Compound; Space group; System; Method; Remark; Result; measured
Tl2CdPbS4; I-42m; -; TM; doubtful: the gap is so narrow that the bands may be inverted; hole mass (harmonic mean over directions) 0.482 m_e; -
MgTiNi4; F-43m; on the lattice of MgZrNi4; SevenNet-l3i5 (machine-learned potential); -; "longitudinal speed of sound in a polycrystal 5.348 km/s; transverse speed of sound in a polycrystal 2.753 km/s; elastic Debye temperature 385.2 K"; -
AsCu3S4; P-43m; -2.4% biaxial (001) strain at constant perpendicular cell length; MACE-MPA-0 (machine-learned potential); -; "energy relative to the unstrained cell 9.526 meV/atom; mean in-plane stress, positive in tension -3.583 GPa"; -
Pt3Ta; I4/mmm; -; MACE-MPA-0 (machine-learned potential); -; formation energy -0.68 eV per atom; -
MoSSe3Te2W2; P1; ordered P1 structure with 38% unlike-atom pairs; DFT-LDA; doubtful: it includes the strain energy of another functional's geometry; energy relative to the Cm order with 42% unlike pairs -5.404 meV/atom; -
BPd2; I4/mcm; -; BLYP; -; volume 12.7 Å³ per atom; BPd2 (Pnnm): volume 12.47 Å³/atom (diffraction)
Na2ScSbSe2S2; P2/m; -; r2SCAN meta-GGA; doubtful; mean electron effective mass 0.78 electron masses; -
In4S2SeTe; P1; ordered Cm structure with 50% unlike-atom pairs; HSE06+D3; -; theoretical band gap 1.43 eV; -
C2GeSi7; Imm2; -; rMS-RPBEl; -; density of states within about 0.2 eV of the Fermi level 0.054 states/eV per atom; -
Cu4InMg3; I4/mmm; -; DFT (PBEsol); -; lowest optical phonon at the zone centre (negative if imaginary) 63.99 cm⁻¹; -
Co6PdPt; P4/mmm; -; DFT (PBEsol); -; net magnetic moment 1.38 μB per atom; -
PuCo3; R-3m; +1.5% biaxial strain in the (0001) plane; DFT (PBEsol); doubtful; volume 13.6 Å³ per atom; -
Pd5ZnZr; P4/mmm; -; HSE06 hybrid DFT; -; "density of states within about 0.2 eV of the Fermi level 0.288 states/eV per atom; shear modulus (Hill average) 54.90 GPa; Young's modulus (Hill average) 146.2 GPa; elastic constant C11 215.3 GPa; elastic constant C12 103.6 GPa; elastic constant C13 126.1 GPa"; -
O; P41212; P = 4 GPa; LC-ωPBE; -; net magnetic moment 1.00 μB per atom; -
Fe2MnPt; I-4m2; -; DFT-LDA; "not the ground state; doubtful"; "density of states within about 0.2 eV of the Fermi level 1.156 states/eV per atom; mean Fermi velocity 2.640 10⁵ m/s; spin polarisation near the Fermi level -19.37 %; largest spin moment on one atom 2.095 μB; magnetocrystalline anisotropy (positive for an easy axis) -0.458 meV/atom; magnetocrystalline anisotropy per volume (positive for an easy axis) -6.377 MJ/m³"; -
Br5Li2Mn; Cm; -; r2SCAN meta-GGA; doubtful; hole mass (harmonic mean over directions) 2.768 m_e; -
Cu3IrTa4; Pmmm; +2.25% axial strain in the [010] direction; HSE06 hybrid DFT; -; theoretical band gap 0.00 eV; -
rock-salt InAs; Fm-3m; -; DFT-LDA; -; "density of states within about 0.2 eV of the Fermi level 0.584 states/eV per atom; mean Fermi velocity 8.496 10⁵ m/s; shear modulus (Hill average) 31.45 GPa; Young's modulus (Hill average) 82.96 GPa; elastic constant C12 33.46 GPa; elastic constant C44 18.61 GPa"; InAs (F-43m): shear modulus 29.5 GPa (isotropic average of measured elastic constants), Young's modulus 76 GPa (polycrystal)
Ga2Ir2Mg; P4/mbm; -; DFT (PBEsol); -; volume 15.1 Å³ per atom; -
AgF6Ru; P-31c; P = 20 GPa; HSE06 hybrid DFT; doubtful; hole mass (harmonic mean over directions) 1.575 m_e; -
NiPdSi4Ti2; Pm; -2.4% axial strain in the [010] direction; r2SCAN meta-GGA; -; "longest distance from Si to its first shell of neighbours 3.073 Å; mean transverse strain 1.458 %"; -
C8H8Br4; P21/c; P = 2 GPa; rVV10; without LO-TO splitting; highest zone-center phonon frequency 3042 cm⁻¹; -
O4SiSn; Cc; [001]–[010] shear strain: +3%; r2SCAN meta-GGA; -; "mean distance to the nearest neighbour 1.670 Å; shortest distance from O to its first shell of neighbours 1.603 Å; longest distance from O to its first shell of neighbours 1.642 Å"; -
S2W; P-6m2; P = 1 GPa; rev-vdW-DF2; -; volume 18.1 Å³ per atom; S2W (R3m) at ambient pressure: volume 17.74 Å³/atom (diffraction)